DFT results

trigonal NbTi2C3 (P-3m1, no. 164) | GGA-PBE | calculated bandgap energy 0.0 eV
rutile zinc fluoride, under biaxial strain of +3% in the (001) plane, other dimensions fixed | HSE06@PBE | calculated bandgap energy 5.9 eV; vs measured: unstrained ZnF2 (P42/mnm): band gap = 7.0 eV
cubic zirconium nitride, -1.5% (001) biaxial strain | r²SCAN | 300 K lattice-scattering resistivity in the basal plane 12.26 μΩ-cm | phonon-limited electrical resistivity ρ_c at 300 K 15.62 μΩ-cm | electron-phonon coupling constant λ 0.817 | electronic mean free path at T = 300 K 5.176 nm; vs measured: unstrained ZrN (Fm-3m): resistivity = 13.5 μΩ cm (298 K, conductivity), electron–phonon coupling constant = 0.6266 (by McMillan's formula); unstrained ZrN (rock-salt, Fm-3m): resistivity = 13.6 μΩ cm (bulk, approximate)
AlB2-type zirconium diboride (P6/mmm, no. 191) | r²SCAN | bulk resistivity at room temperature 5 μΩ-cm; vs measured: resistivity = 9.2 μΩ cm (hexagonal)
trigonal magnesium antimonide | PET-OMat-S (machine-learned potential) | enthalpy of formation -0.4 eV/atom; vs measured: formation enthalpy = -68.1 kcal/mol
rosiaite-type calcium metaantimonate | GGA-PBEsol | lowest optical phonon frequency at Γ (imaginary shown as negative) 136.6 cm⁻¹ | isotropic average of the lattice thermal conductivity tensor at 300 K 10.84 W/mK | lattice thermal conductivity perpendicular to the c axis at 300 K 13.77 W/mK | c-axis phonon thermal conductivity κ_ph at T = 300 K 4.978 W/mK | isotopically pure lattice thermal conductivity κ_pure at 300 K, averaged over x, y and z 10.95 W/mK
trigonal CsRbPdC2 (P3m1, no. 156) | PET-OMAD-S (machine-learned potential) | cell volume per atom 27 A^3/atom
ceria (CeO2), -0.75% (001) biaxial strain | WC (remark: doubtful) | hole effective mass (harmonic mean over directions) 1.371 m_e
tetragonal TaSiC2 (P-4m2, no. 115) | GGA-PBEsol | density of states N(E) averaged over approximately E_F ± 0.2 eV 0.240 states/eV per atom | arithmetic mean of the Voigt and Reuss shear moduli 79.33 GPa | E_Hill 212.2 GPa | C11 396.0 GPa | C12 96.31 GPa | C13 159.3 GPa
rhombohedral aluminum carbide (R-3m, no. 166), -0.5% (0001) biaxial strain | GGA-PBEsol | arithmetic mean of the Voigt and Reuss shear moduli 115.6 GPa | E_Hill 283.1 GPa | C11 342.3 GPa | C12 128.1 GPa | C13 56.75 GPa
zinc-blende ZnS (F-43m, no. 216), under biaxial strain of +3% in the (001) plane, other dimensions fixed | GW (G₀W₀@PBE) | calculated bandgap energy 3.0 eV; vs measured: unstrained ZnS (β, F-43m): band gap = 3.6 eV (0 K)
zinc-blende gallium arsenide, [110] axis strained by +2.4%, remaining dimensions unchanged | LDA | elastic strain energy 5.452 meV atom⁻¹ | uniaxial stress (+ tensile, − compressive) 3.192 GPa
CsCl-type LiAg, +2% (110) biaxial strain | GGA-PBEsol | lowest optical phonon frequency at Γ (imaginary shown as negative) 307.3 cm⁻¹
tetragonal BaO2 (I4/mmm), -1.2% biaxial strain in the (001) plane | GGA-PBEsol (remark: doubtful) | shortest Ba nearest-neighbour distance 2.658 Å
BeZnSeTe (P3m1) | GGA-PBEsol | θ_D^el 299.1 K
W2Ta (I4/mmm), on the lattice of W2Mo | PET-MAD-S 1.6 (machine-learned potential) | lowest optical phonon frequency at Γ (imaginary shown as negative) 152.6 cm⁻¹
rhombohedral ordered CdS0.5Te0.5 (R3m, no. 160) | r2SCAN+rVV10 | calculated E_g (direct) 0.438 eV
hexagonal LaH (lanthanum monohydride) (P63/mmc, no. 194) | GGA-PBEsol (remark: doubtful) | electron-phonon coupling constant λ 0.560
trigonal ordered Ge0.25Si0.75 (P3m1, no. 156) | HSE | calculated bandgap energy 1.1 eV
B1 scandium monoselenide | GGA-PBEsol | cell volume per atom 20 A^3/atom; vs measured: volume = 20.09 Å³/atom (diffraction)
AuGaPAs (P3m1), on the lattice of InGaPAs | PW91 | calculated bandgap energy 0.0 eV
rhombohedral GeC (germanium carbide) (R-3m, no. 166), [0001] axis strained by +2.4%, remaining dimensions unchanged | PBE+D3 | hole effective mass (harmonic mean over directions) 0.305 m_e
C54-titanium disilicide | GGA-PBEsol | cell length a 4.758 Å | lattice parameter b 8.170 Å | cell length c 8.512 Å | crystal density 4.177 g/cc | mean nearest-neighbour distance 2.525 Å | min. NN distance for Ti 2.538 Å; vs measured: a = 4.8, b = 8.27, c = 8.55 Å (quoted from Rosenkranz and Frommeyer, on the paper's own axes), density = 3.9 g/cm³ (orthorhombic)
L11 NiCu (R-3m) | PET-OMAD-S (machine-learned potential) | bulk modulus K 190 GPa